ordered InP0.5Sb0.5 (space group I-42d), (110) facet, film thickness 6.6 Å by HSE -> E_surf 0.56 J m-2
hexagonal GST-147 (space group P-3m1), Pd(Sb) (site 2 of 2), 1/16 substitution by LDA (remark: doubtful: the moment doesn't fit the electron count, so bands are partly filled on this k-mesh) -> net magnetic moment of the simulation cell (spin only) 0.509 μB, maximum spin magnetic moment on a single atom 0.129 μB
Cs2ZnSi (space group Cmcm), V(Cs)^{×}, 32-atom host supercell, chemical potentials taken from the elemental phases by r2SCAN+D4 -> E_f 0.92 eV
ordered Ta0.5Nb0.5P2 (space group P-1) by M06-SX (remark: doubtful: it includes the strain energy of another functional's geometry) -> alloy formation enthalpy from the C2/m parent compounds NbP2 and TaP2 -0.340 meV per atom
Ra2LaMoO6 (space group I4/mmm), S substituting for O, 1 in 18 by r²SCAN -> a 6.277 Å, unit-cell parameter c 8.683 Å, d_avg (doped site to nearest atom) 2.325 Å, ΔV_atom/V_atom 4.049 %
ordered In0.5Al0.5Sb (space group R3m), (11-20) facet, film thickness 11.2 Å by r²SCAN -> mean nearest-neighbor separation 2.705 Å, slab thickness between the outermost nuclei 9.800 Å, shortest nearest-neighbor distance 2.655 Å
IrGe4 (space group Ccce), (001) facet, film thickness 8.5 Å by r2SCAN+SOC -> work function φ 4.63 eV
CaMg5Ag2 (space group Immm), (010) facet, film thickness 8.7 Å by r²SCAN -> E_surf 0.78 J m-2
gallium(II) sulfide (space group R-3m), Ti(Ga), 25% Ti doping by PBE0 (remark: doubtful) -> net magnetic moment of the simulation cell (spin only) 0.125 μB, maximum spin magnetic moment on a single atom 0.064 μB
LaPdZnGe2 (space group I-4m2), (100) facet, film thickness 6.3 Å by MS-PBEl (remark: doubtful: it includes the strain energy of another functional's geometry) -> E_surf 1.25 J m-2
RhPt2Ni2Al5 (space group P4/mmm), (110) facet, film thickness 8.3 Å by HSEsol+SOC -> computed energy gap 0.00 eV
NbIr8 (space group I4/mmm), neutral Nb-on-Ir antisite (next to 11 Ir and 1 Nb), 27-atom cell, Nb-rich by rVV10 (remark: doubtful: it includes the strain energy of another functional's geometry) -> E_f -0.90 eV
ordered Hf0.25Zr0.5Ti0.25N (space group P3m1), Hf(Ti)^{×}, 32-atom supercell by r2SCAN+rVV10 -> average DOS within approximately ±0.4 eV of the Fermi level 0.270 states/eV per atom
ordered HfS1.25Se0.5Te0.25 (space group Cm), As(S) (site 2 of 5), 1/20 substitution by HSE06+D3(BJ) -> average DOS within approximately ±0.4 eV of the Fermi level 0.066 states/eV per atom
BaSrGeO4 (space group P21/m) by r²SCAN -> formation energy -2.68 eV/atom
MgIrGe (space group P4/nmm), (100) facet, film thickness 6.1 Å by TM (remark: doubtful: it includes the strain energy of another functional's geometry) -> E_surf 1.62 J m-2
TlCdAsBr6 (space group P312), Tl(Br)^{×}, 27-atom host supercell, chemical potentials taken from the elemental phases by GGA-PBEsol -> E_f 1.85 eV
Mg6AuBi2 (space group P-62m), neutral Bi-on-Mg antisite (10-fold site), 27-atom cell, from the pure elements by vdW-DF-C09 (remark: doubtful: it includes the strain energy of another functional's geometry) -> E_f 1.23 eV
Mg3Y2Au4, (10-10) thin film, film thickness ~8 Å, plane indexed on the ordered lattice, Ag replacing the outermost Au atoms by HSE12 -> computed energy gap 0.00 eV
LaLuSc2O6 (space group Imm2) by DD-r2SCANH -> computed maximum bandgap in the neighbourhood of the Fermi energy 6.420 eV, computed energy gap between occupied and unoccupied states 6.420 eV
Ni4AuAl3 (space group P4/mmm), V(Au)^{×}, 32-atom supercell by HSE (remark: doubtful: the average over energy may be far from the value at the Fermi level itself, and can even change the other way) -> average DOS within approximately ±0.4 eV of the Fermi level 0.357 states/eV per atom
Ga4AlP3As2 (space group R3m), (11-20) surface, 5.9 Å film by LDA -> electron affinity 5.17 eV
CaAgCuSi2 (space group I-4m2) by PET-OMat-S (machine-learned potential) (remark: without LO-TO splitting) -> ω_max(Γ) 426 cm^-1
BiIn2Sb3Te9 (space group P1), Sb(In)^{×} (site 1 of 2), 30-atom supercell by r2SCAN+D3(BJ) -> average DOS within approximately ±0.4 eV of the Fermi level 0.149 states/eV per atom
Ag4Cu, (001) thin film, ~11 Å thick ({103} of the parent tetragonal lattice), outermost Ag replaced by Au by r²SCAN -> computed energy gap 0.00 eV
YAgS2 (space group P-42_1m), (001) facet, film thickness 16.3 Å by HSE -> ionization potential 5.75 eV
ordered W0.5Mo0.5S1.5Se0.5 (space group P-3m1), P(S) (site 2 of 3), 1/18 substitution by LDA -> computed energy gap between occupied and unoccupied states 0.000 eV
AgFeI4 (space group I-4) by mBEEF (remark: not the ground state) -> formation energy -0.47 eV/atom
ordered Mg0.2Cd0.8S0.4Se0.6 (space group Cm), N(S) (next to 4 Cd), 1/6 substitution by GGA-PBEsol -> computed maximum bandgap in the neighbourhood of the Fermi energy 0.649 eV, computed energy gap between occupied and unoccupied states 0.000 eV
V3CrSe8 (space group R-3m), S substituting for Se (next to 1 Cr and 2 V), 1 in 16 by r2SCAN+rVV10 (remark: doubtful: the cells may differ in a second way, such as a distortion that only some of them made, so their differences needn't come from the stated change) -> average DOS within approximately ±0.4 eV of the Fermi level 0.416 states/eV per atom, spin polarization P close to the Fermi level 66.39 %, net magnetic moment of the simulation cell (spin only) 10.81 μB, maximum spin magnetic moment on a single atom 2.748 μB
Ni2SnSb (space group Pmmn), Al substituting for Sb, 1 in 8 by HSE -> energy of substitution 0.12 eV
tin monosulfide (space group P4/m), Se(S) (site 1 of 2), 1/16 substitution by HSE -> computed maximum bandgap in the neighbourhood of the Fermi energy 0.851 eV, computed energy gap between occupied and unoccupied states 0.851 eV [measured: undoped SnS (Pnma): band gap 1.01 eV (powder, diffuse reflectance spectroscopy)]